Calculated properties

compound & symmetry & case & method & atomic volume [Å3/atom] & measured \\
\hline
Ru₈GaGe₂ & Immm & - & DFT-PBEsol & 13.8 & - \\
Sn4SiCGe4 & P1 & - & DFT-r2SCAN & 23.9 & - \\
Pd₆AlSb & P4/mmm & - & PET-OMAD-S (machine-learned potential) & 15.0 & - \\
Co₉B₂Ge₄ & I-42m & uniaxial strain ∥ [001]: +1.5% & SevenNet-0 (machine-learned potential) & 10.9 & - \\
CuAuNiSn₂ & P3m1 & - & DFT (LDA) & 16.8 & - \\
Sn₂Ge₃ & R3m & - & DFT-PBEsol & 27.4 & - \\
LiNiC2O6 & R-3 & - & PET-OMat-S (machine-learned potential) & 9.6 & - \\
PbPtN & P4₂/mmc & - & DFT-HSE06 & 19.0 & - \\
TaMo₂Se₂Te₄ & P3m1 & - & vdW-DF-cx & 24.7 & - \\
Cu2CdSiSe2Te2 & C2 & - & SevenNet-0 (machine-learned potential) & 25.8 & - \\
GaNbO₄ & Pnc2 & - & MS2 & 10.7 & GaNbO4 (C2): volume = 12.59 Å³/atom (diffraction) \\
RbLi₂BrCl₂ & Immm & uniaxial strain ∥ [010]: +0.8% & r2SCAN+rVV10 & 24.0 & - \\
Hf₄BC₃ & Pm-3m & - & DFT-PBEsol & 12.6 & - \\
Mo₅Sn & Cmmm & - & SOGGA & 15.9 & - \\
Na₂ScInCl₆ & R3 & - & DFT-PBEsol & 26.4 & - \\
Sr₂V₂O₇ & Cmcm & - & MACE-MPA-0+D3(BJ) (machine-learned potential) & 12.2 & Sr2V2O7 (P41): volume = 14.50 Å³/atom (diffraction) \\
Sn₂Mg₃S₄Se & R3m & - & DFT-PBEsol & 26.4 & - \\
Y₄PdGa₃ & Imm2 & - & DFT-r2SCAN & 23.6 & - \\
Ba₂Sr₂LiZn & Amm2 & - & DFT-PBEsol & 41.0 & - \\
Sn₆N₆TeS₂ & P-31m & - & DFT-HSE06 & 15.6 & - \\
LaLuAl2O6 & P4/mmm & - & TPSS & 10.2 & - \\
Pb6SSe4Te & P3m1 & +2.4% biaxial strain in the (0001) plane & DFT-PBEsol & 29.3 & - \\
Te & Pnnm & - & rev-vdW-DF2 & 37.5 & Te (P3121): volume = 34.00 Å³/atom (diffraction) \\
Ga₂AlAs₂P & Imm2 & - & DFT-PBEsol & 21.9 & - \\